We ran r²SCAN on tetragonal Ru₂RhNiAl₄ (P4mm) and found that its C44 is 120.8 GPa, its Poisson's ratio (Hill) is 0.260, its longitudinal acoustic velocity (polycrystalline average) is 6.899 km s⁻¹, its isotropic aggregate VS is 3.929 km s⁻¹ and its θD from elastic constants is 554.3 K.
When D88 Mn₅Ge₃ (+2.4% biaxial strain in (0001), no Poisson relaxation) is calculated with GGA-PBEsol, the N(E) within ~0.4 eV of EF is 0.759 states/eV per atom, the spin polarisation near the Fermi level is -8.16 %, the maximum spin magnetic moment on a single atom is 2.950 μ_B, the strain-induced change in total energy is 16.76 meV atom⁻¹ and the mean in-plane stress σ∥ (positive = tensile) is 8.535 GPa. In the lab, Mn5Ge3 (P63/mcm) shows an ordered moment of 3.32 μB (for Mn, roughly, the larger of two Mn sites, at 5 K, by neutron diffraction, on a powder).